1. vanadium silver zinc oxide (V3Ag4ZnO8) (space group C2/m): PBE+U largest local spin magnetic moment μ_spin 1.880 μ_B
2. MoReMnB2 (space group Pnnm): GGA-PBE largest local spin magnetic moment μ_spin 1.900 μ_B
3. Co2Ge2Na2O7 (space group Ama2): r²SCAN largest local spin magnetic moment μ_spin 2.620 μ_B
4. lithium niobium osmium oxide (Li2NbOsO6) (space group R3), -2.4% biaxial strain in the (0001) plane, other dimensions held: r²SCAN largest local spin magnetic moment μ_spin 2.074 μ_B
5. chromium nitride (CrN) (space group I4/mmm), at 10 GPa: r²SCAN largest local spin magnetic moment μ_spin 2.268 μ_B; vs expt.: CrN (orthorhombic, Pnma) at ambient pressure: ordered moment = 2.4 μB (for Cr)
6. alpha-TeVO4 (space group P21/c), +1.5% uniaxial strain along [100]: GGA-PBE largest local spin magnetic moment μ_spin 0.994 μ_B, total energy per atom referenced to zero strain 0.620 meV atom⁻¹, longitudinal stress in uniaxial tension (+) or compression (−) 1.252 GPa
7. lutetium vanadium silicide (LuV6Si6) (space group P6/mmm): GGA-PBE largest local spin magnetic moment μ_spin 0.000 μ_B
8. Na2MnZnF6 (space group P4/mmm): r²SCAN largest local spin magnetic moment μ_spin 4.580 μ_B
9. hafnium titanium vanadium oxide (HfTi2VO8) (space group P2), +2% uniaxial strain along [010]: DFT-LDA largest local spin magnetic moment μ_spin 0.790 μ_B, total energy per atom referenced to zero strain 2.233 meV atom⁻¹, longitudinal stress in uniaxial tension (+) or compression (−) 3.201 GPa
10. barium iron niobium oxide (Ba2FeNbO6) (space group P4/mmm), at 7.5 GPa: HSEsol largest local spin magnetic moment μ_spin 3.998 μ_B
11. CrPS4, sheet, -1% biaxial strain in its plane: GGA-PBE largest local spin magnetic moment μ_spin 3.111 μ_B
12. σ-Ni2O7P2, +2% biaxial strain in the (001) plane, other dimensions held: HSEsol (remark: not the ground state) largest local spin magnetic moment μ_spin 1.765 μ_B
13. CsTiCl3 (space group P63/mmc), -0.5% biaxial strain in the (0001) plane: vdW-DF-cx (remark: doubtful: the k-mesh, or the interpolation on it, may be too coarse) largest local spin magnetic moment μ_spin 0.982 μ_B
14. rutile F2Fe (space group P4_2/mnm): GGA-PBEsol largest local spin magnetic moment μ_spin 3.499 μ_B; vs expt.: ordered moment = 4.05 μB (rutile, powder, for Fe, neutron diffraction)
15. GdNaSSe (space group R3m): r²SCAN largest local spin magnetic moment μ_spin 6.768 μ_B
16. ilmenite-type MnO3Sn (space group R-3), +3% biaxial strain in the (0001) plane, other dimensions held: DFT-LDA largest local spin magnetic moment μ_spin 4.744 μ_B
17. CaMnSSe (space group Cm), -0.8% uniaxial strain along [100]: GGA-PBEsol largest local spin magnetic moment μ_spin 4.141 μ_B, total energy per atom referenced to zero strain 0.382 meV atom⁻¹, longitudinal stress in uniaxial tension (+) or compression (−) -0.657 GPa
18. nickel bromide (NiBr2), sheet: HSE largest local spin magnetic moment μ_spin 1.592 μ_B
19. tetragonal perovskite O3PbV, spins alternating (001) planes: SCAN largest local spin magnetic moment μ_spin 0.974 μ_B
20. iron vanadium germanide (Fe4V4Ge7) (space group I4/mmm): GGA-PBE largest local spin magnetic moment μ_spin 1.390 μ_B
21. molybdenum manganese copper carbide (MoMn3Cu2C) (space group Fd-3m): GGA-PBE largest local spin magnetic moment μ_spin 2.480 μ_B
22. CCo6Ge4 (space group P6_3/mmc): GGA-PBE largest local spin magnetic moment μ_spin 0.000 μ_B
23. rubidium iron molybdenum oxide (RbFeMo2O8) (space group P-3m1): PBE+U largest local spin magnetic moment μ_spin 4.350 μ_B; vs expt.: RbFeMo2O8 (P-3): ordered moment = 3.9 μB (for Fe)
24. chromium tin telluride (CrSnTe3) (space group R-3): TASK largest local spin magnetic moment μ_spin 3.315 μ_B
25. cadmium manganese telluride (CdMnTe2) (space group Cmmm), +2% biaxial strain in the (100) plane: GGA-PBE largest local spin magnetic moment μ_spin 4.088 μ_B, total energy per atom referenced to zero strain 5.506 meV atom⁻¹, avg. in-plane stress (+ = tension) 1.565 GPa
26. Sr2RuSnO6 (space group P4/mmm): HSE largest local spin magnetic moment μ_spin 1.478 μ_B
27. BCaCrO4 (space group Ccc2): r²SCAN largest local spin magnetic moment μ_spin 2.840 μ_B
28. sarcopside-type Ni3O8P2 (space group P2_1/c): HSE largest local spin magnetic moment μ_spin 1.757 μ_B
29. Na2MnSi2O6 (space group Fdd2): r²SCAN largest local spin magnetic moment μ_spin 4.480 μ_B
30. CoGdGeSi2 (space group Cmmm): PBE+U largest local spin magnetic moment μ_spin 6.910 μ_B
31. cesium rubidium vanadium oxide (CsRbVO3) (space group Cmce): PBE+U largest local spin magnetic moment μ_spin 0.930 μ_B
32. zinc chromium selenide (ZnCr2Se4) (space group Fd-3m): GGA-PBE largest local spin magnetic moment μ_spin 2.964 μ_B; vs expt.: ordered moment = 3.04 μB (for Cr, at 1.5 K, by neutron diffraction, on a powder)